Ga2Gd (space group P6/mmm); r2SCAN; density: 7.72 g/cm³; energy above competing phases: -81 meV/atom; cohesive energy: 3.98 eV/atom; states at Fermi level: 0.36 per eV per atom
VRbN2 (space group I-42d); HSE06; computed band gap: 1.43 eV
cadmium indium telluride (CdIn2Te4) (space group R-3m); r2SCAN+rVV10; energy of formation: -0.38 eV per atom
MgB9N (space group R-3m), As_{N} center; the study of a defect (r2SCAN, against HSE06's band edges); defect's formation energy in mid-gap, under the growth that favours it: 2.88 eV; defect's formation energy in mid-gap on its cheapest site, under the growth that favours it: 2.88 eV
GaSrLiN2 (space group C2/m); r2SCAN+U ΔSCF, scaled to measurement; estimated energy of Ce³⁺'s lowest 4f-5d absorption: 2.30 eV
AlMn2 (space group I4/mmm); r2SCAN; shear modulus: 76 GPa; Young's modulus: 177 GPa
PtCo7Si16 (space group Fm-3m); r2SCAN; energy of formation: -0.41 eV per atom
AlCdCl4 (space group P-1); HSE06; computed least direct gap: 4.14 eV
MgLiAs (space group F-43m); HSE06; net moment: 0.00 μB per atom
Sc5SiTe5 (space group C2/m), (010)-oriented surface; r2SCAN; surface energy: 0.39 J/m²
AgSbSe (space group Pnma); HSE06; computed least direct gap: 0.62 eV; computed band gap with spin-orbit coupling: 0.46 eV
Ni3Si2 (space group Cmcm), interstitial P; r2SCAN (remark: with the framework broken); binding energy of one added P atom: -1.65 eV
MoCr7Cs24O28 (space group P1); HSE06 (remark: the magnetic order is undecided); net moment: 0.07 μB per atom
W2Sr3O9 (space group C2/c), Mg_{i} center; r2SCAN (remark: may include the filling of a band, for that concentration alone); binding energy of one added Mg atom: -0.10 eV
full-Heusler SnTiNi2; PBEsol; energy of formation: -0.48 eV per atom [experiment: formation enthalpy = -187 kJ/mol (298 K, direct reaction calorimetry)]
Ni6Mo2P3 (space group Pmmn), (150)-oriented surface, NSP calculation; r2SCAN; work function: 4.73 eV
delafossite copper gallium oxide; HSE06; computed least direct gap: 3.82 eV [experiment: CuGaO2 (Pna21): optical gap = 1.47 eV (at an unstated temperature, by diffuse reflectance, on a powder)]
InAsO3 (space group Pnma), (001)-oriented surface; r2SCAN; ionization potential: 6.31 eV
Al2GaFe3 (space group Pmmm); r2SCAN; density: 6.38 g/cm³; energy above competing phases: 47 meV/atom; cohesive energy: 4.17 eV/atom; states at Fermi level: 0.22 per eV per atom
SnCu4P10 (space group R3m); r2SCAN+rVV10; net moment: 0.00 μB per atom
ZnLaPO (space group P4/nmm); the study of doping limits (r2SCAN+rVV10, against HSE06's band edges); n-type doping limit below the conduction-band bottom: 0.00 eV; p-type doping limit above the valence-band top: 0.06 eV; lower doping limit: 0.00 eV
Pd15CoSe32 (space group P-1); r2SCAN; volume: 20.9 Å³ per atom
GeVO2 (space group R-3m); r2SCAN; net moment: 0.00 μB per atom
WHf2O6 (space group C2/m), (111)-oriented surface; r2SCAN+U+rVV10; surface energy: 1.39 J/m²
Ac2Sr2O5 (space group Cmce); HSE06; energy of formation: -3.02 eV per atom
B2 CoFe (space group Pm-3m), (110)-oriented surface; r2SCAN (remark: on (110), next to Co and Fe); energy of H2O's fragments side by side in r2SCAN: -1.03 eV
Ru3LaB2 (space group P6/mmm), (30-31)-oriented surface; r2SCAN; work function: 3.26 eV
perovskite CrTlO3; r2SCAN+U; shear modulus: 90 GPa; Young's modulus: 234 GPa
Ti2Ir6B (space group Fm-3m); r2SCAN; density: 16.98 g/cm³; energy above competing phases: 5 meV/atom; cohesive energy: 7.24 eV/atom; states at Fermi level: 0.33 per eV per atom
β-silver(I) telluride (space group P21/c); r2SCAN+rVV10; net moment: 0.00 μB per atom
Ca2IrSi (space group Amm2); r2SCAN; volume: 24.1 Å³ per atom
Co2FeTb2 (space group Cmce); r2SCAN (remark: 4f moments left out); largest atomic moment: 2.53 μB; magnetisation: 0.00 T; size of the spin polarisation at Fermi level: 0.00 %; lead of parallel spins over the best other order: -31 meV per magnetic atom